DFT results

r2SCAN+SOC predicts that rhombohedral Co<sub>3</sub>Ni (R-3m) has a density of states within about 0.2 eV of the Fermi level of 0.872 states/eV per atom, a largest spin moment on one atom of 1.852 μB and a largest orbital moment on one atom, in size of 0.068 μB.
PBEsol predicts that trigonal CoNi<sub>3</sub>Ge<sub>2</sub> (P3m1) has a formation energy of -0.30 eV per atom.
optPBE-vdW gives tetragonal MnAl<sub>2</sub> (P4/mmm) a bulk modulus of 98 GPa.
HSE06 gives cubic titanium orthosilicate (TiSiO<sub>4</sub>) (F-43m) a computed smallest direct gap of 6.200 eV.
Measurements on unstrained C18H10Cl2O2S2 (P-1) find an optical gap of 2.08 eV (295 K, optical spectroscopy). r²SCAN predicts that triclinic C<sub>18</sub>H<sub>10</sub>Cl<sub>2</sub>O<sub>2</sub>S<sub>2</sub> (P-1) (+1.5% [100] uniaxial strain, lateral dimensions fixed) has a computed band gap of 1.47 eV.
PBEsol predicts that Au2NiSn (R3m) (+3.6% shear strain between [1-100] and [0001]) has a density of states within about 0.2 eV of the Fermi level of 0.545 states/eV per atom, a mean Fermi velocity of 6.228 10⁵ m/s, an energy relative to the unstrained cell of 1.135 meV/atom and a shear stress of 0.590 GPa.
LDA predicts that rhombohedral SrGe<sub>2</sub>P<sub>2</sub> (R-3m) has a density of states within about 0.2 eV of the Fermi level of 0.070 states/eV per atom.
HSE06 gives trigonal CuNiAl (P3m1) a computed band gap of 0.00 eV.